First-principles data

Crystal, Space group, Case, Functional, Theoretical bandgap [eV], observed
GeSi11C12, Pmc21, -, hybrid DFT (HSE06), 2.95, -
Zn2Sn5P8, P-42m, -, DFT (r2SCAN), 0.95, -
Cd5(SH)2S3Br2, P21/m, -, HSE06+D3, 2.04, -
Ba16CrV7F48, P-1, -, r2SCAN+U, 2.35, -
ε-GaSe, -, start: r²SCAN, GW (G₀W₀@r2SCAN), 2.18, band gap = 1.91 eV (spectroscopic ellipsometry)
FrRbS, Pnma, -, hybrid DFT (HSE06), 2.82, -
TiGeO4, P2/c, -, hybrid DFT (HSE06), 3.94, -
Mg2Sc7InTiTe14Se2, R3m, -, hybrid DFT (HSE06), 0.50, -
CaCu2In, Fm-3m, -, DFT (r2SCAN), 0.00, -
Ba2AlTaO6, Fm-3m, -, hybrid DFT (HSE06), 5.18, -
PbBi2(TeO6)(SeO4)2, P-31c, -, hybrid DFT (HSE06), 2.94, -
InGa2AlO6, C2/m, -, hybrid DFT (HSE06), 4.16, -
Ga9Sb2IO20F4, C2/m, -, optB86b-vdW, 0.84, -
SrCuInS3, Cmcm, -, r2SCAN+rVV10, 0.89, -
Pb7PdTi16O40, Amm2, -, r2SCANh, 2.98, -
Ca2PN3, Cmc21, -, DFT (r2SCAN), 2.71, -
BeThPO4N, P21/c, -, hybrid DFT (HSE06), 5.78, -
Tl2TaF7, P21/c, -, hybrid DFT (HSE06), 5.91, -
BiW2Se2S2BrCl2, P1, -, hybrid DFT (HSE06), 1.84, -
NbW2S5Cl, R3m, -, an optimally tuned hybrid with spin-orbit coupling, 0.80, -
NaLiAc2O2Te2, Pccm, -, r2SCAN+rVV10, 2.84, -
Ba3AgCdS3F3, Pmmn, -, G0W0 with spin-orbit coupling, 3.01, -
Rb2Si3O7, R-3m, -, hybrid DFT (HSE06), 6.76, -
NiHf3S6, C2/m, -, hybrid DFT (HSE06), 0.92, -